{"compound": "monoclinic strontium yttrium fluoride (SrYF₅)", "space_group": "C2/c, #15", "system": "cadmium incorporated on the yttrium sublattice, 1-in-4 replacement", "method": "r²SCAN", "total spin magnetic moment of the cell [Bohr magnetons]": 1, "maximum site-projected spin moment [Bohr magnetons]": 0.455}
{"compound": "cubic strontium gold antimonide (Sr₂AuSb)", "space_group": "Fm3̄m, #225", "system": "(110) slab, 11.0 Å thick film", "method": "r²SCAN", "conduction band minimum below the vacuum level [eV]": 2.68}
{"compound": "tetragonal Sr₂CuFeO₃S(100) surface", "space_group": "P4/nmm, #129", "system": "3.8 Å thick film", "method": "r²SCAN", "E_surf [J/m^2]": 0.84}
{"compound": "rhombohedral Mg-Sc-Au-In compound MgSc₂Au₄In(112̄0) surface", "space_group": "R3̄m, #166", "system": "11.7 Å thick film", "method": "GGA-PBEsol", "E_surf [J/m^2]": 1.16}
{"compound": "orthorhombic potassium telluride (K₂Te₃)", "space_group": "Pnma, #62", "system": "sodium incorporated on the potassium sublattice, 1-in-24 replacement", "method": "HSE06", "a [Å]": 16.10, "lattice constant b [Å]": 10.22, "lattice parameter c [Å]": 4.729, "avg. dopant–NN distance (8 neighbors) [Å]": 3.620, "ΔV_atom/V_atom [%]": -0.656}
{"compound": "tetragonal lanthanum iron cobalt boride (LaFeCoB₂)", "space_group": "I4̄m2, #119", "method": "vdW-DF-C09", "remark": "doubtful: it includes the strain energy of another functional's geometry", "enthalpy of formation [eV per atom]": -0.48}
{"compound": "orthorhombic Co-Ga compound Co₅Ga₃", "space_group": "Cmmm, #65", "system": "cadmium incorporated on the gallium sublattice (8-fold site), 1-in-12 replacement", "method": "r²SCAN", "substitution energy [eV]": 1.76}
{"compound": "monoclinic tantalum chromium selenide (Ta₂CrSe₆)", "space_group": "C2/m, #12", "method": "PBEsol+DMFT", "calculated band-gap energy [eV]": 0.00}
{"compound": "orthorhombic yttrium palladium germanide (Y₂PdGe)", "space_group": "Amm2, #38", "system": "(010) slab, 7.7 Å thick film", "method": "HSE12", "remark": "doubtful: it includes the strain energy of another functional's geometry", "E_surf [J/m^2]": 1.43}
{"compound": "trigonal Ba₃Se₂Po", "space_group": "P3̄m1, #164", "method": "GGA-PBEsol", "enthalpy of formation [eV per atom]": -1.88}
{"compound": "tetragonal beryllium silver tin telluride (BeAg₂SnTe₄)", "space_group": "I4̄2m, #121", "system": "(100) slab, 6.1 Å thick film", "method": "HSE06", "calculated lowest direct bandgap [eV]": 1.335}
{"compound": "rhombohedral magnesium titanium carbide (MgTi₂C)", "space_group": "R3m, #160", "method": "PET-OMAD-S (machine-learned potential)", "bulk elastic modulus [GPa]": 90}
{"compound": "Ag-Cu compound AgCu₂", "system": "(112̄0)-oriented slab, parent-cubic {211} orientation, with a thickness of about 8 Å", "method": "GGA-PBEsol", "N(E) within ~0.2 eV of EF [states/eV per atom]": 0.288}
{"compound": "monoclinic copper antimonide (Cu₁₁Sb₃)", "space_group": "Pm, #6", "system": "neutral antimony vacancy (site 1 of 3), 28-atom host supercell, Cu-rich regime", "method": "HSE06", "remark": "doubtful: it includes the strain energy of another functional's geometry", "defect formation enthalpy ΔHf [eV]": 1.29}
{"compound": "tetragonal Pt-Ga-Sn compound Pt₁₂GaSn₃", "space_group": "P4/mmm, #123", "system": "neutral tin vacancy (site 2 of 2), cell size N_atoms = 32", "method": "GGA-PBEsol", "N(E) within ~0.4 eV of EF [states/eV per atom]": 0.555}
{"compound": "cubic Mg-Zr-Pt-Ag compound MgZrPtAg", "space_group": "F4̄3m, #216", "system": "hafnium incorporated on the zirconium sublattice, 1-in-8 replacement", "method": "r²SCAN", "a [Å]": 6.596, "avg. dopant–NN distance (8 neighbors) [Å]": 2.829, "ΔV_atom/V_atom [%]": -0.227}
{"compound": "orthorhombic zirconium platinum germanide (ZrPtGe)", "space_group": "Pnma, #62", "system": "(010) slab, 7.9 Å thick film", "method": "GGA-PBEsol", "E_surf [J/m^2]": 2.24}
{"compound": "In3GaTe3S", "space_group": "P1", "method": "PET-MAD-S 1.6 (machine-learned potential)", "cell volume per atom [Å^3/atom]": 27.3}
{"compound": "orthorhombic cesium oxide (CsO)", "space_group": "Cmce, #64", "system": "(110) slab, 13.3 Å thick film", "method": "r²SCAN", "conduction band minimum below the vacuum level [eV]": 0.46}
{"compound": "triclinic RbSbS₂", "space_group": "P1̄, #2", "method": "GGA-PBEsol", "cell volume per atom [Å^3/atom]": 29.2, "lab value": "RbSbS2 (P1): volume 29.52 Å³/atom (diffraction)"}
{"compound": "tetragonal tantalum iridium aluminum antimonide (Ta₂Ir₂AlSb)", "space_group": "I4̄2d, #122", "system": "(110) slab, 10.7 Å thick film", "method": "r²SCAN", "E_surf [J/m^2]": 2.37}
{"compound": "orthorhombic Hf-Zr-Mn compound Hf₃Zr₂Mn", "space_group": "Cmmm, #65", "method": "GGA-PBEsol", "wavenumber of the lowest-lying optical phonon at the Brillouin zone centre (negative if imaginary) [cm^-1]": -72.02}
{"compound": "tetragonal Mg-Ti-Pd compound Mg₂TiPd₉", "space_group": "P4/mmm, #123", "system": "scandium incorporated on the titanium sublattice, 1-in-4 replacement", "method": "r²SCAN", "N(E) within ~0.4 eV of EF [states/eV per atom]": 0.800}
{"compound": "triclinic cadmium zinc selenide (Cd₅ZnSe₆)", "space_group": "P1, #1", "system": "neutral selenium vacancy (site 4 of 6), cell size N_atoms = 24", "method": "HSE06", "mean outward displacement of first-shell atoms from the defect site [Å]": -0.185, "largest displacement of a host atom [Å]": 0.773}